Simulation summary

1. TiSc4O4Se4(1 0 0) (C2/m), 19.7 Å film: vdW-DF-C09 (remark: doubtful: it includes the strain energy of another functional's geometry) surface energy 1.09 J/m2
2. V3WAl2C2 (P3m1), neutral W-on-Al antisite (next to 6 Al and 6 V), 32-atom cell: r²SCAN average outward relaxation of the first-neighbor shell around the defect 0.004 Å, greatest distance moved by any host atom 0.028 Å
3. MoN (P63/mmc), neutral Mo vacancy (site 2 of 2), 32-atom cell, N-rich: r²SCAN energy of formation -1.04 eV
4. Be8Rb2As5P (P2/m): CAM-B3LYP (remark: doubtful: it includes the strain energy of another functional's geometry) ΔE_mix vs. R-3m RbBe4P3 and R-3m RbBe4As3 8.324 meV per atom
5. Ta3Hf2(0 0 1) (C2/m), 14.5 Å film: PBEsol surface energy 2.27 J/m2
6. NaMnGe2O6 (C2/c), N substituting for O (4-fold site), 4.17% N: PBEsol net spin magnetisation per cell 15 μB, largest atomic spin magnetic moment 3.315 μB
7. bismuth orthotantalate (P-1): HSE06 unit-cell parameter a 5.588 Å, unit-cell edge length b 7.708 Å, lattice constant c 7.811 Å; vs observed: a = 5.588 Å (neutron powder diffraction, on the paper's own axes)
8. Pt2Pd8Bi (C2/m): PBEsol N(E) within ~0.4 eV of E_F 1.218 states/eV per atom, VRH shear modulus G 48.24 GPa, Young's modulus (Voigt–Reuss–Hill average) 133.9 GPa, VRH Poisson's ratio 0.387, longitudinal sound speed in the polycrystalline material 4.290 km/s, transverse wave speed c_T in a polycrystalline solid 1.839 km/s
9. Al2Rh3Mo(1 1 0) (P4/mmm), 6.1 Å film: HSE06 calculated E_g 0.00 eV
10. CsCl-type InPd, substitutional manganese on the palladium site, 1 in 16: LDA (remark: doubtful: it includes the strain energy of another functional's geometry) energy of substitution 2.11 eV
11. NiPt2Y3, (110)-oriented film, about 12 Å thick ({110} on the underlying cubic axes): r²SCAN workfunction 3.25 eV
12. Pt2MgCa2 (Immm): r²SCAN unit-cell parameter a 4.290 Å, unit-cell edge length b 5.842 Å, lattice constant c 8.768 Å, mass density 7.475 g/cm³, average nearest-neighbor distance ⟨d_NN⟩ 2.818 Å, closest atom–atom distance 2.656 Å
13. Ni3Sb2As2 (P21/c), Co substituting for Ni (8-fold site), 1 in 12: PET-OMat-S (machine-learned potential) energy of substitution 0.18 eV
14. BeCd2Mg3S3Te3 (Cm): r²SCAN atomic volume 26.7 Å³/atom
15. LaSbO2Te (I4mm): PBEsol mass density 7.141 g/cm³, average nearest-neighbor distance ⟨d_NN⟩ 2.489 Å, mean Sb–neighbor distance (4 nearest neighbors) 2.232 Å
16. In4Co2Sc3 (P-6), substitutional rhodium on the cobalt site (6-fold site), 1 in 6: r²SCAN N(E) within ~0.4 eV of E_F 0.473 states/eV per atom, spin polarization around the Fermi energy -9.24 %, net spin magnetisation per cell 1.662 μB, largest atomic spin magnetic moment 1.088 μB
17. V2Se3 (Cm): r²SCAN VRH shear modulus G 35.92 GPa, Young's modulus (Voigt–Reuss–Hill average) 90.22 GPa, VRH Poisson's ratio 0.256, longitudinal sound speed in the polycrystalline material 4.297 km/s, transverse wave speed c_T in a polycrystalline solid 2.461 km/s, θ_D^el 305.2 K
18. GaVHf (Imma), substitutional tungsten on the vanadium site, 1 in 12: HSE06 N(E) within ~0.4 eV of E_F 0.666 states/eV per atom
19. SrAg2Zn (R3m), (11-20) surface, 6.8 Å film: rev-vdW-DF2 (remark: doubtful: it includes the strain energy of another functional's geometry) surface energy 0.77 J/m2
20. PdCaF5 (C2/c): PBEsol VRH shear modulus G 25.12 GPa, Young's modulus (Voigt–Reuss–Hill average) 67.87 GPa, VRH Poisson's ratio 0.351
21. stannite Cu2HgGeS4 (I-42m): r²SCAN unit-cell parameter a 5.511 Å, lattice constant c 10.48 Å; vs observed: a = 5.49 Å
22. ZnCu11Y (P-1), neutral copper vacancy (next to 10 Cu), 26-atom cell, from the pure elements: r²SCAN energy of formation 1.15 eV
23. Co4CrMn7Ge4 (P-43m): MS-PBEl (remark: doubtful: it includes the strain energy of another functional's geometry) ΔE_mix vs. F-43m Cr2CoGe and F-43m Mn2CoGe -26.64 meV per atom
24. MgSiO3 post-perovskite (Cmcm), C substituting for O (site 2 of 2), 1 in 36: HSE06 (remark: doubtful: this method may have relaxed the cell to another structure than the given one) calculated max. energy gap near E_F 4.641 eV, calculated energy of the lowest unoccupied state relative to the highest occupied state 4.641 eV; vs observed: undoped MgSiO3 (enstatite, Pbca): band gap 8.8 eV (300 K, normal-incidence specular reflectance)
25. TaSn2SSe5 (P3m1), neutral S-on-Se antisite (site 5 of 5), 36-atom cell: optB88-vdW N(E) within ~0.4 eV of E_F 0.290 states/eV per atom
26. CuAgF3(0 0 1) (Pnma), 11.0 Å film: HSE06 largest atomic spin magnetic moment 0.850 μB
27. PtN2 (Pa-3), In substituting for Pt, 1 in 16: BLYP calculated max. energy gap near E_F 1.158 eV, calculated energy of the lowest unoccupied state relative to the highest occupied state 0.000 eV
28. TiAl3-type InPd3, substitutional rhenium on the indium site, 1 in 8: HISS N(E) within ~0.4 eV of E_F 0.306 states/eV per atom
29. InZnY2 (Fm-3m): HSE12s N(E) within ~0.4 eV of E_F 0.547 states/eV per atom
30. WAs2 (Cmc21): r²SCAN unit-cell parameter a 3.299 Å, unit-cell edge length b 11.73 Å, lattice constant c 5.308 Å, mass density 10.79 g/cm³, average nearest-neighbor distance ⟨d_NN⟩ 2.464 Å, closest atom–atom distance 2.401 Å
31. AgZr2S4 (I41/amd), substitutional scandium on the zirconium site, 1 in 8: r²SCAN energy of substitution -0.97 eV
32. Sc2PAs(11-20) (P63/mmc), 5.6 Å film: HSE06 calculated lowest direct bandgap 0.601 eV